{"compound": "cubic HfO2", "space_group": "Fm-3m", "method": "r2SCAN0", "computed smallest direct gap [eV]": 6.54, "mass density [g/cm3]": 10.93, "energy above the lowest-energy combination of other phases [meV per atom]": 70, "measured": "density = 10.3 g/cm³ (fluorite, high-temperature phase); HfO2 (monoclinic, P21/c): smallest direct gap = 5.61 eV (powder, 300 K, diffuse reflectance)"}
{"compound": "thallium cadmium trichloride", "space_group": "Pnma, #62", "method": "HSE06+D3", "computed smallest direct gap [eV]": 4.48, "computed band gap in the presence of spin-orbit coupling [eV]": 3.86, "mass density [g/cm3]": 5.32, "energy above the lowest-energy combination of other phases [meV per atom]": -35, "measured": "TlCdCl3 (phase not stated): density = 5.31 g/cm³"}
{"compound": "CaBi6O20P4", "space_group": "P-1, #2", "method": "hybrid DFT (HSE06)", "computed smallest direct gap [eV]": 4.98, "computed band gap in the presence of spin-orbit coupling [eV]": 4.40}
{"compound": "PaYBa2O6", "space_group": "Fm-3m, #225", "method": "hybrid DFT (HSE06)", "computed smallest direct gap [eV]": 5.56, "computed band gap in the presence of spin-orbit coupling [eV]": 5.22}
{"compound": "Ag2MgGeO4", "space_group": "I-4", "method": "hybrid DFT (HSE06)", "computed smallest direct gap [eV]": 2.21, "computed band gap in the presence of spin-orbit coupling [eV]": 1.95, "mass density [g/cm3]": 5.63, "energy above the lowest-energy combination of other phases [meV per atom]": 20}
{"compound": "natroxalate (sodium ethanedioate)", "method": "hybrid DFT (HSE06)", "computed smallest direct gap [eV]": 5.14}
{"compound": "La2ZnTiO6", "space_group": "P21/c", "method": "hybrid DFT (HSE06)", "computed smallest direct gap [eV]": 2.14, "computed band gap in the presence of spin-orbit coupling [eV]": 2.13, "measured": "band gap = 3.9 eV (powder, diffuse reflectance)"}
{"compound": "ThTl2Te3", "space_group": "C2/m, #12", "method": "hybrid DFT (HSE06)", "computed smallest direct gap [eV]": 2.28, "computed band gap in the presence of spin-orbit coupling [eV]": 1.70}
{"compound": "BiRhSe", "space_group": "P213", "method": "hybrid DFT (HSE06)", "computed smallest direct gap [eV]": 1.02}
{"compound": "Cd2CaSb2", "space_group": "P-3m1, #164", "method": "hybrid DFT (HSE06)", "computed smallest direct gap [eV]": 0.79, "computed band gap in the presence of spin-orbit coupling [eV]": 0.49, "mass density [g/cm3]": 5.82, "energy above the lowest-energy combination of other phases [meV per atom]": -61}
{"compound": "zinc hexathiohypodiphosphate", "space_group": "C2/m, #12", "method": "HSE06+D3", "computed smallest direct gap [eV]": 3.52, "mass density [g/cm3]": 3.38, "energy above the lowest-energy combination of other phases [meV per atom]": -20, "measured": "density = 3.207 g/cm³ (monoclinic, calculated from lattice parameters, X-ray)"}
{"compound": "Al20ScGd11O48", "space_group": "F222, #22", "method": "hybrid DFT (HSE06)", "computed smallest direct gap [eV]": 5.89, "computed band gap in the presence of spin-orbit coupling [eV]": 5.87}